Q: What does r2SCAN meta-GGA give for Fe4Ni [Fmmm, No. 69]?
A: The magnetization M is 2.29 μB per atom.
In the lab, Fe0.8Ni0.2 (alloy) shows a saturation moment per atom of 2.22 μB.

Task: estimate the r2SCAN meta-GGA result for BeHg2Te3 [Cc, No. 9].
Answer: magnetization M 0.00 μB per atom

Q: What does r2SCAN meta-GGA give for O7Sn2Sr3 [Cmc21, No. 36]?
A: The magnetization M is 0.00 μB per atom.

Task: estimate the r2SCAN meta-GGA result for Ni2Sc7Te2 [Imm2, No. 44] (remark: the magnetic order is undecided).
Answer: magnetization M 0.07 μB per atom

Q: What does r2SCAN meta-GGA give for GdTaO4 [P2/c]?
A: The magnetization M is 0.00 μB per atom.
In the lab, GdTaO4 (C2/c) shows a saturation moment per atom of 1.147 μB (powder, saturating magnetisation at 2 K and 9 T).

Q: What does r2SCAN meta-GGA give for ilmenite-type MgGeO3 [R-3]?
A: The magnetization M is 0.00 μB per atom.

Task: estimate the r2SCAN meta-GGA result for Ni2V4O9 [Cc].
Answer: magnetization M 0.13 μB per atom

Task: estimate the rev-vdW-DF2 result for BI3 [P63/m, No. 176].
Answer: magnetization M 0.00 μB per atom

Q: What does r²SCANh give for HgS3Zn2 [Fdd2, No. 43]?
A: The magnetization M is 0.00 μB per atom.

Q: What does r²SCAN+rVV10 give for Rh2Si [Pnma, No. 62]?
A: The magnetization M is 0.00 μB per atom.

Q: What does r2SCAN meta-GGA give for Zr3WN6 [Cmc21]?
A: The magnetization M is 0.00 μB per atom.

Q: What does r2SCAN meta-GGA give for KSr2BiO5 [Immm]?
A: The magnetization M is 0.00 μB per atom.

Q: What does r2SCAN meta-GGA give for AgF6GeLi [P-31c, No. 163]?
A: The magnetization M is 0.00 μB per atom.

Q: What does r2SCAN meta-GGA give for La3Si [Pnma, No. 62] (remark: the magnetic order is undecided)?
A: The magnetization M is 0.24 μB per atom.

Q: What does HSE06 hybrid DFT give for AsLiO5Ti [Pnma, No. 62]?
A: The magnetization M is 0.00 μB per atom.

Task: estimate the r²SCAN+rVV10 result for Sb2Br9 [P-3m1].
Answer: magnetization M 0.00 μB per atom

Q: What does r2SCAN meta-GGA give for C3NbTi5 [C2/m, No. 12] (remark: the magnetic order is undecided)?
A: The magnetization M is 0.05 μB per atom.

Q: What does r²SCAN+U give for Li4O12Ti5 [C2/c, No. 15]?
A: The magnetization M is 0.00 μB per atom.

Q: What does r2SCAN meta-GGA give for Co2GeSi [P21, No. 4]?
A: The magnetization M is 0.00 μB per atom.

Q: What does r2SCAN meta-GGA give for scheelite O4SrW?
A: The magnetization M is 0.00 μB per atom.

Q: What does r²SCAN+rVV10 give for Ag2Mo2O7 [P-1, No. 2]?
A: The magnetization M is 0.00 μB per atom.

Q: What does r2SCAN meta-GGA give for Ni9Sb2Si [P-3m1, No. 164]?
A: The magnetization M is 0.00 μB per atom.

Q: What does r2SCAN meta-GGA give for chalcopyrite NaPN2 [I-42d]?
A: The magnetization M is 0.00 μB per atom.

Q: What does r2SCAN meta-GGA give for fcc Sr?
A: The magnetization M is 0.00 μB per atom.

Task: estimate the r²SCAN+rVV10 result for Ba4SbSn [I4mm, No. 107] (remark: the magnetic order is undecided).
Answer: magnetization M 0.10 μB per atom

Task: estimate the r²SCAN+rVV10 result for shandite Rh3S2Sn2 [R-3m, No. 166] (remark: the magnetic order is undecided).
Answer: magnetization M 0.07 μB per atom

Task: estimate the r2SCAN meta-GGA result for Hf2C [P-3m1].
Answer: magnetization M 0.00 μB per atom

Task: estimate the r2SCAN meta-GGA result for Mg2Rh3P [P4132].
Answer: magnetization M 0.00 μB per atom

Task: estimate the HSEsol result for AlInO3 [P63/mmc, No. 194].
Answer: magnetization M 0.00 μB per atom

Task: estimate the r2SCAN meta-GGA result for spiroffite (Mn2O8Te3).
Answer: magnetization M 0.00 μB per atom

Task: estimate the HSE06+D3 result for 1T-HfS2.
Answer: magnetization M 0.00 μB per atom

Q: What does r²SCAN+rVV10 give for Hf2Se [P63/mmc, No. 194]?
A: The magnetization M is 0.00 μB per atom.